{"formula": "NiWO4", "sg": "P2/c", "xc": "DFT (PBEsol)", "electronic permittivity": 10.2}
{"formula": "TlBiTe2", "sg": "R-3m, no. 166", "xc": "HSE06 hybrid DFT", "computed band gap [eV]": 0.79}
{"formula": "W5B21", "sg": "P63/m, no. 176", "xc": "HSEsol", "remark": "perhaps far from converged in the k-mesh; in the model cell's axes, which needn't be the real crystal's", "elastic constant C11 [GPa]": 674, "elastic constant C12 [GPa]": 115, "elastic constant C13 [GPa]": 156, "elastic constant C33 [GPa]": 595, "elastic constant C44 [GPa]": 289, "elastic constant C66 [GPa]": 280}
{"formula": "beta-Na2S2", "sg": "P63/mmc", "experiment": "Na2S2 (R-3m): volume 26.23 Å³/atom (diffraction)", "xc": "PET-OMat (a learned potential that was trained on PBE), at its own relaxed structure and not DFT's", "volume [Å³ per atom]": 22.6}
{"formula": "Rh2O3", "sg": "R-3c", "case": "on the r2SCAN structure", "experiment": "band gap 1.4 eV (I)", "xc": "r2SCAN0", "computed band gap [eV]": 3.66}
{"formula": "alpha-Ca", "experiment": "volume 43.93 Å³/atom (298 K, diffraction)", "xc": "r2SCAN+rVV10", "volume [Å³ per atom]": 42.7}
{"formula": "BaFe12O19", "sg": "P63/mmc", "experiment": "saturation moment per atom 0.625 μB (M-type hexaferrite, magnetoplumbite)", "xc": "B3LYP", "net moment [μB per atom]": 0.62}
{"formula": "Tl3CuNb2Se12", "sg": "P21/c", "xc": "DFT (PBE)", "remark": "it relaxed far from the starting structure", "lattice constant a [Å]": 9.931, "lattice constant b [Å]": 13.934, "lattice constant c [Å]": 17.366, "cell angle β [degrees]": 119.03}
{"formula": "Pb3O4", "sg": "P42/mbc, no. 135", "experiment": "volume 18.20 Å³/atom (293 K, diffraction)", "xc": "DFT (PBEsol)", "volume [Å³ per atom]": 18.6}
{"formula": "aeschynite-type CaTa2O6", "xc": "r2SCAN+rVV10, corrected for spin-orbit coupling", "computed least direct gap [eV]": 4.10}
{"formula": "NH4Cl", "sg": "P-43m", "xc": "r2SCAN+D3", "lattice constant a [Å]": 3.803}
{"formula": "C15 TaV2", "sg": "Fd-3m", "experiment": "a = 7.16 Å (diffraction)", "xc": "r2SCANh", "lattice constant a [Å]": 7.085}